DFT results

vdW-DF-C09 gives tetragonal chromium monoboride (shear strain of +4.5% between the [110] and [001] directions) a computed E_gap of 0.00 eV. When unstrained CrB (orthorhombic, Bf type, Cmcm) is measured, the band gap is 0 eV (metallic, no gap). HSE06@PBE gives rhombohedral Rb2O6IBr (No. 160) a computed E_gap of 4.63 eV. r²SCAN predicts that MgIr4O8 (R3m) (remark: doubtful: so small a gap may close between the k-points) has a computed E_gap of 0.02 eV. DFT-LDA predicts that trigonal InGaP2 (No. 156) has a computed E_gap of 0.50 eV. Measurements on InGaP2 (alloy, F-43m) find a band gap of 1.9 eV (295 K). HSE06@PBE predicts that monoclinic AuSbTe2O8 (No. 3) has a computed E_gap of 1.57 eV. GGA-PBEsol gives rhombohedral copper scandium oxide (CuScO2) (No. 166) (at the lattice parameters of CuInO2) a computed E_gap of 2.19 eV. As measured, unstrained CuScO2 (3-layer polytype, R-3m) has an optical gap of 3.88 eV (powder, UV-vis absorption spectra). HSE06@PBE gives trigonal MgZn4CdO6 (No. 156) a computed E_gap of 1.89 eV. HSE predicts that monoclinic SnPtS2Se2 (No. 6) (external pressure of 8 GPa) has a computed E_gap of 0.32 eV. r²SCAN gives trigonal TiSn3Se8 (No. 164) a computed E_gap of 0.17 eV. HSE06@PBE predicts that hexagonal YAgO2 (No. 194) (+3.6% isotropic strain within the (0001) plane) has a computed E_gap of 3.80 eV. GGA-PBEsol predicts that ZrSiO4 (Cmmm) has a computed E_gap of 1.34 eV. Measurements on ZrSiO4 (body-centred tetragonal, I41/amd) find a band gap of 6.5 eV (approximate). GGA-PBE gives orthorhombic Al3PAs2 (No. 44) a computed E_gap of 1.48 eV.